At the PBE+D3(BJ) level, HgCaMg$_2$O$_4$ (R3m) shows a lattice constant a of 3.192 Å, a cell parameter along the c axis of 31.87 Å, a crystal density of 6.260 g/cm³, an average nearest-neighbor distance of 2.229 Å, a shortest O nearest-neighbour distance of 2.133 Å and a distance from oxygen to the furthest atom in its first coordination sphere of 2.428 Å.
At the PBE+U level, Co$_2$Na$_2$SO$_6$ (P$\bar{1}$) shows a lattice constant a of 5.038 Å, a lattice parameter b of 5.051 Å and a cell parameter along the c axis of 5.701 Å.
According to r2SCAN, Ta$_2$FeO$_6$ (P4$_2$/mnm) (spin-restricted) has a lattice constant a of 4.730 Å, a cell parameter along the c axis of 8.861 Å, a crystal density of 8.607 g/cm³ and an average nearest-neighbor distance of 1.980 Å. When Ta2FeO6 (tapiolite, P42/mnm) is measured, a = 4.745, c = 9.21 Å (single crystal, natural mineral) and the density is 7.9 g/cm³ (298 K).
At the r2SCAN level, B2 AuCs shows a lattice constant a of 4.281 Å, a crystal density of 6.982 g/cm³, an average nearest-neighbor distance of 3.707 Å, a shortest Cs nearest-neighbour distance of 3.707 Å and a distance from cesium to the furthest atom in its first coordination sphere of 3.707 Å. In experiments on it, a = 4.262 Å (CsCl type) and the density is 7.065 g/cm³ (CsCl type).
According to PBE, Pb2BiNbO6 (Amm2) (-2% uniaxial strain along [001]) has a lattice constant a of 8.089 Å, a lattice parameter b of 6.423 Å, a cell parameter along the c axis of 6.881 Å, a crystal density of 7.546 g/cm³, an average nearest-neighbor distance of 2.074 Å and a shortest Nb nearest-neighbour distance of 1.829 Å.
At the PBE level, GeSc$_2$Se$_2$Te$_2$ (Imm2) (under uniaxial strain of -3% in the [001] direction) shows a lattice constant a of 5.680 Å, a lattice parameter b of 5.830 Å, a cell parameter along the c axis of 11.04 Å, a crystal density of 5.229 g/cm³, an average nearest-neighbor distance of 2.690 Å and a shortest Te nearest-neighbour distance of 2.805 Å.
According to PBE, Co$_6$Mn$_6$Y (C2/m) has a lattice constant a of 11.78 Å, a lattice parameter b of 4.716 Å, a cell parameter along the c axis of 8.313 Å and a cell angle beta (conventional cell) of 134.8 degrees.
At the r2SCAN level, ZnBaF$_4$ (Cmc2$_1$) shows a lattice constant a of 4.212 Å, a lattice parameter b of 14.50 Å, a cell parameter along the c axis of 5.822 Å, a crystal density of 5.206 g/cm³, an average nearest-neighbor distance of 2.107 Å and a shortest Ba nearest-neighbour distance of 2.639 Å. Experimentally, ZnBaF4 (Cmc21) has a = 4.197, b = 14.546, c = 5.839 Å (295 K, diffraction, on the paper's own axes).
At the PBE+U level, Cd$_4$PdGd (Cmcm) shows a lattice constant a of 4.206 Å, a lattice parameter b of 16.60 Å and a cell parameter along the c axis of 7.972 Å.
According to PBE, Ga$_2$CS (R3m) (under uniaxial strain of +2% in the [0001] direction) has a lattice constant a of 3.505 Å, a cell parameter along the c axis of 19.02 Å, a crystal density of 4.519 g/cm³, an average nearest-neighbor distance of 2.090 Å, a shortest Ga nearest-neighbour distance of 1.978 Å and a distance from gallium to the furthest atom in its first coordination sphere of 2.052 Å.
According to PBEsol, BiRuAl2Se6 (R3) (at 5 GPa) has a lattice constant a of 6.481 Å, a cell parameter along the c axis of 17.12 Å, a crystal density of 6.703 g/cm³, an average nearest-neighbor distance of 2.488 Å and a mean distance d$_{avg}$ of the 3 nearest atoms from the Se site of 2.502 Å.
According to PBEsol, SnGe$_3$SSe$_3$ (Pmm2) (under uniaxial strain of -1.5% in the [001] direction) has a lattice constant a of 3.958 Å, a lattice parameter b of 5.635 Å, a cell parameter along the c axis of 7.944 Å, a crystal density of 5.676 g/cm³, an average nearest-neighbor distance of 2.683 Å and a shortest Se nearest-neighbour distance of 2.648 Å.
At the r2SCAN level, AlSc$_5$N$_6$ (C2/m) (under uniaxial strain of +0.75% in the [100] direction) shows a lattice constant a of 16.41 Å, a lattice parameter b of 3.137 Å, a cell parameter along the c axis of 5.447 Å, a crystal density of 4.218 g/cm³, an average nearest-neighbor distance of 2.195 Å and a shortest Sc nearest-neighbour distance of 2.208 Å.
According to PBE+U, Mg2GdAg9 (P63/mmc) has a lattice constant a of 5.552 Å and a cell parameter along the c axis of 18.31 Å.
According to rev-vdW-DF2, Ge2Sc2Te5 (P-3m1) (+1.5% uniaxial strain along [0001]) has a lattice constant a of 4.159 Å, a cell parameter along the c axis of 17.31 Å, a crystal density of 5.591 g/cm³, an average nearest-neighbor distance of 2.919 Å, a shortest Te nearest-neighbour distance of 2.844 Å and a distance from tellurium to the furthest atom in its first coordination sphere of 3.071 Å.
According to PBEsol, bcc Tl has a lattice constant a of 3.851 Å, a crystal density of 11.88 g/cm³ and an average nearest-neighbor distance of 3.335 Å. As measured, Tl (Im-3m) has a = 3.882 Å (β, bcc, phase stable above 230 C) and a density of 11.75 g/cm³ (β, bcc, high-temperature phase, actual measurement temperature unclear).
At the r2SCAN level, CdPbSeTe (R3m) (under uniaxial strain of +0.8% in the [0001] direction) shows a lattice constant a of 4.315 Å, a cell parameter along the c axis of 21.38 Å, a crystal density of 7.603 g/cm³, an average nearest-neighbor distance of 2.987 Å, a shortest Se nearest-neighbour distance of 2.885 Å and a distance from selenium to the furthest atom in its first coordination sphere of 3.119 Å.
According to PBEsol, Hf2CN (C2/m) (-1% uniaxial strain along [100]) has a lattice constant a of 10.57 Å, a lattice parameter b of 3.230 Å, a cell parameter along the c axis of 9.132 Å, a crystal density of 13.51 g/cm³, an average nearest-neighbor distance of 2.244 Å and a shortest C nearest-neighbour distance of 2.219 Å.
At the PBE+D3(BJ) level, In2BiF (P4/nmm) (-1.6% biaxial strain in the (001) plane) shows a lattice constant a of 4.008 Å, a crystal density of 7.645 g/cm³, an average nearest-neighbor distance of 2.790 Å, a shortest F nearest-neighbour distance of 2.463 Å and a distance from fluorine to the furthest atom in its first coordination sphere of 2.463 Å.
According to PBEsol, AlNiRu$_2$ (Fm$\bar{3}$m) (at a pressure of 2 GPa) has a lattice constant a of 5.846 Å, a crystal density of 9.568 g/cm³, an average nearest-neighbor distance of 2.531 Å, a shortest Ni nearest-neighbour distance of 2.531 Å, a distance from nickel to the furthest atom in its first coordination sphere of 2.531 Å and a ΔV/V of -0.794 %.
According to PBE+U, SrCo3Ru4O12 (Im-3) has a lattice constant a of 7.542 Å.
At the PBEsol level, PtCs$_2$C$_2$ (P$\bar{3}$m1) (under uniaxial strain of +1.5% in the [0001] direction) shows a lattice constant a of 5.583 Å, a cell parameter along the c axis of 5.276 Å, a crystal density of 5.654 g/cm³, an average nearest-neighbor distance of 2.222 Å, a shortest Cs nearest-neighbour distance of 3.276 Å and a distance from cesium to the furthest atom in its first coordination sphere of 3.723 Å. In experiments on unstrained PtCs2C2 (P-3m1), a = 5.63, c = 5.229 Å (diffraction).
At the PBEsol level, ordered Hf$_{0.25}$Ti$_{0.75}$O$_2$ (P$\bar{4}$m2) shows a lattice constant a of 3.827 Å, a cell parameter along the c axis of 9.793 Å, a crystal density of 5.212 g/cm³, an average nearest-neighbor distance of 1.961 Å, a shortest Hf nearest-neighbour distance of 1.998 Å and a distance from hafnium to the furthest atom in its first coordination sphere of 2.152 Å.
According to PBEsol, Ta$_3$ZrSi$_4$ (Pmm2) has a lattice constant a of 3.379 Å, a lattice parameter b of 7.913 Å, a cell parameter along the c axis of 4.831 Å, a crystal density of 9.596 g/cm³, an average nearest-neighbor distance of 2.645 Å and a shortest Ta nearest-neighbour distance of 2.625 Å.